crystal; symmetry; measured; functional; result
NpRb2O4; I4/mmm; -; harmonic phonons (r2SCAN+U, with PBEsol+U's Born charges); "lowest optical phonon at Γ (negative if imaginary) by r2SCAN+U 81 cm⁻¹; highest phonon at Γ without the LO shift by r2SCAN+U 669 cm⁻¹; lowest phonon among the waves that double the cell (negative if imaginary) by r2SCAN+U 22 cm⁻¹; most imaginary phonon (negative, or 0 if there is none) by r2SCAN+U 0 cm⁻¹; top of the phonon spectrum by r2SCAN+U 764 cm⁻¹; mean phonon frequency by r2SCAN+U 247 cm⁻¹"
NpHg2O4; C2/m; -; harmonic phonons (r2SCAN+U+rVV10, with PBEsol+U's Born charges); "lowest optical phonon at Γ (negative if imaginary) by r2SCAN+U 43 cm⁻¹; highest phonon at Γ without the LO shift by r2SCAN+U 646 cm⁻¹; lowest phonon among the waves that double the cell (negative if imaginary) by r2SCAN+U -203 cm⁻¹; most imaginary phonon (negative, or 0 if there is none) by r2SCAN+U -203 cm⁻¹; top of the phonon spectrum by r2SCAN+U 802 cm⁻¹"
Fe2SrSb2O8; P2_1/c; -; harmonic phonons (r2SCAN+U, with PBEsol+U's Born charges); "lowest optical phonon at Γ (negative if imaginary) by r2SCAN+U -26 cm⁻¹; highest phonon at Γ without the LO shift by r2SCAN+U 802 cm⁻¹; lowest phonon among the waves that double the cell (negative if imaginary) by r2SCAN+U -33 cm⁻¹; most imaginary phonon (negative, or 0 if there is none) by r2SCAN+U -33 cm⁻¹; top of the phonon spectrum by r2SCAN+U 804 cm⁻¹"
Gd3CuO6; P-1; -; harmonic phonons (r2SCAN+U, with PBEsol's Born charges); "lowest optical phonon at Γ (negative if imaginary) by r2SCAN+U 73 cm⁻¹; highest phonon at Γ without the LO shift by r2SCAN+U 629 cm⁻¹; lowest phonon among the waves that double the cell (negative if imaginary) by r2SCAN+U -34 cm⁻¹; most imaginary phonon (negative, or 0 if there is none) by r2SCAN+U -34 cm⁻¹; top of the phonon spectrum by r2SCAN+U 648 cm⁻¹"
Mn3O4; I41/amd; highest zone-centre phonon 660 cm⁻¹ (tetragonal spinel, single crystal, 300 K, Raman scattering); harmonic phonons (r2SCAN+U, with PBEsol+U's Born charges); "lowest optical phonon at Γ (negative if imaginary) by r2SCAN+U 123 cm⁻¹; highest phonon at Γ without the LO shift by r2SCAN+U 642 cm⁻¹; lowest phonon among the waves that double the cell (negative if imaginary) by r2SCAN+U 80 cm⁻¹; most imaginary phonon (negative, or 0 if there is none) by r2SCAN+U 0 cm⁻¹; top of the phonon spectrum by r2SCAN+U 675 cm⁻¹; mean phonon frequency by r2SCAN+U 355 cm⁻¹"
Cu8CaBa15O24; C2; -; harmonic phonons (r2SCAN+U, with PBEsol+U's Born charges); "lowest optical phonon at Γ (negative if imaginary) by r2SCAN+U 73 cm⁻¹; highest phonon at Γ without the LO shift by r2SCAN+U 492 cm⁻¹; lowest phonon among the waves that double the cell (negative if imaginary) by r2SCAN+U 40 cm⁻¹; most imaginary phonon (negative, or 0 if there is none) by r2SCAN+U 0 cm⁻¹; top of the phonon spectrum by r2SCAN+U 529 cm⁻¹; mean phonon frequency by r2SCAN+U 230 cm⁻¹"
double perovskite NbCoSr2O6; Fm-3m; -; r2SCAN+U, harmonic; "lowest optical phonon at Γ (negative if imaginary) by r2SCAN+U 43 cm⁻¹; highest phonon at Γ without the LO shift by r2SCAN+U 845 cm⁻¹; lowest phonon among the waves that double the cell (negative if imaginary) by r2SCAN+U 86 cm⁻¹; most imaginary phonon (negative, or 0 if there is none) by r2SCAN+U 0 cm⁻¹; top of the phonon spectrum by r2SCAN+U 847 cm⁻¹; mean phonon frequency by r2SCAN+U 347 cm⁻¹"
CuLaO3; R-3c; -; harmonic phonons (r2SCAN+U, with PBEsol+U's Born charges); "lowest optical phonon at Γ (negative if imaginary) by r2SCAN+U 61 cm⁻¹; highest phonon at Γ without the LO shift by r2SCAN+U 604 cm⁻¹; lowest phonon among the waves that double the cell (negative if imaginary) by r2SCAN+U 67 cm⁻¹; most imaginary phonon (negative, or 0 if there is none) by r2SCAN+U 0 cm⁻¹; top of the phonon spectrum by r2SCAN+U 613 cm⁻¹; mean phonon frequency by r2SCAN+U 302 cm⁻¹"
SrCo2As2O8; P-1; -; harmonic phonons (r2SCAN+U, with PBEsol+U's Born charges); "lowest optical phonon at Γ (negative if imaginary) by r2SCAN+U 70 cm⁻¹; highest phonon at Γ without the LO shift by r2SCAN+U 899 cm⁻¹; lowest phonon among the waves that double the cell (negative if imaginary) by r2SCAN+U 34 cm⁻¹; most imaginary phonon (negative, or 0 if there is none) by r2SCAN+U 0 cm⁻¹; top of the phonon spectrum by r2SCAN+U 911 cm⁻¹; mean phonon frequency by r2SCAN+U 370 cm⁻¹"